Computed values

With r2SCAN + SOC, we obtain for ZnTaNbO6 (P21212) a r2SCAN gap with the coupling of 3.89 eV.

With r2SCAN + SOC, we obtain for YSc(BO3)2 (R-3) a r2SCAN gap with the coupling of 5.16 eV.

Calculations on SrCaYBiO6 (P-1) with r2SCAN + SOC yield a r2SCAN gap with the coupling of 2.79 eV.

Calculations on ordered Ba0.2Ca0.8Te (C2/m) with r2SCAN + SOC yield a r2SCAN gap with the coupling of 1.60 eV.

With r2SCAN + SOC, we obtain for BaZr2O5 (C2/m) a r2SCAN gap with the coupling of 3.68 eV.

With r2SCAN + SOC, we obtain for RbAuPSe2S (C2/m) a r2SCAN gap with the coupling of 1.37 eV.

With r2SCAN + SOC, we obtain for Ba2Se3 (C2/m) a r2SCAN gap with the coupling of 1.53 eV.

With r2SCAN + SOC, we obtain for α-OsP4 (P21/c) a r2SCAN gap with the coupling of 0.82 eV. In experiments on OsP4 (P21/c), the band gap is 0.4 eV (r, CdP4 type, powder, 300 to 500 K, thermal gap, twice the resistivity activation energy, resistivity vs temperature).

With r2SCAN + SOC, we obtain for Ca2SnS4 (Cmmm) a r2SCAN gap with the coupling of 1.48 eV. Measurements on Ca2SnS4 (orthorhombic) find a band gap of 2.32 eV.

With r2SCAN + SOC, we obtain for CaSe2O5 (Pbca) a r2SCAN gap with the coupling of 3.94 eV.

Calculations on YAgF4 (I41/amd) with r2SCAN + SOC yield a r2SCAN gap with the coupling of 3.01 eV.

Calculations on Ba3Si6O12N2 (P-3) with r2SCAN + SOC yield a r2SCAN gap with the coupling of 5.33 eV. As measured, Ba3Si6O12N2 (P-3) has an optical gap of 5.25 eV (powder, Tauc plot with exponent 1/2, diffuse reflectance).

With r2SCAN + SOC, we obtain for Ba2H2Se (P-3m1) a r2SCAN gap with the coupling of 2.31 eV.

Calculations on GeSF2 (Pnna) with r2SCAN + SOC yield a r2SCAN gap with the coupling of 3.46 eV.

With r2SCAN + SOC, we obtain for TiSnGeO6 (P-31c) a r2SCAN gap with the coupling of 2.92 eV.

With r2SCAN + SOC, we obtain for C16H15N (P21) a r2SCAN gap with the coupling of 2.73 eV.

With r2SCAN + SOC, we obtain for ordered Ge0.0625Si0.9375 (P1) a r2SCAN gap with the coupling of 0.74 eV.

With r2SCAN + SOC, we obtain for RbHg2InTe4 (I222) a r2SCAN gap with the coupling of 1.40 eV.

Calculations on Sr2CuAgAs2 (P-6m2) with r2SCAN + SOC yield a r2SCAN gap with the coupling of 0.17 eV.

With r2SCAN + SOC, we obtain for Mg3VN3 (Cmcm) a r2SCAN gap with the coupling of 0.75 eV.

With r2SCAN + SOC, we obtain for Cu2MgSi4O12 (P-1) a r2SCAN gap with the coupling of 1.27 eV.

With r2SCAN + SOC, we obtain for CsRb2PdCl5 (P4/mbm) a r2SCAN gap with the coupling of 2.05 eV.

Calculations on NaLaNb4O12 (I4/mmm) with r2SCAN + SOC yield a r2SCAN gap with the coupling of 1.90 eV.

With r2SCAN + SOC, we obtain for Na2SiH6 (Fm-3m) a r2SCAN gap with the coupling of 2.00 eV.

Calculations on A-type Lu2O3 (P-3m1) with r2SCAN + SOC yield a r2SCAN gap with the coupling of 4.45 eV. Experiment gives Lu2O3 (Ia-3) a band gap of 5.79 eV (optical spectra).

With r2SCAN + SOC, we obtain for C24H30CdN4O10S2 (C2) a r2SCAN gap with the coupling of 4.31 eV.

Calculations on BaSF (C2/m) with r2SCAN + SOC yield a r2SCAN gap with the coupling of 2.76 eV. Experimentally, it has a band gap of 2.7 eV (optical reflectance).

With r2SCAN + SOC, we obtain for Zn2Ni3O8 (C2/m) a r2SCAN gap with the coupling of 1.00 eV.

Calculations on C13H20Br2O5 (P1) with r2SCAN + SOC yield a r2SCAN gap with the coupling of 4.51 eV.

With r2SCAN + SOC, we obtain for ordered SrSn0.5Ge0.5Se2 (P2/m) a r2SCAN gap with the coupling of 1.23 eV.

Calculations on defect chalcopyrite ZnGa2S4 with r2SCAN + SOC yield a r2SCAN gap with the coupling of 2.90 eV.

With r2SCAN + SOC, we obtain for Cs2Tl3AgF12 (R-3m) a r2SCAN gap with the coupling of 1.04 eV.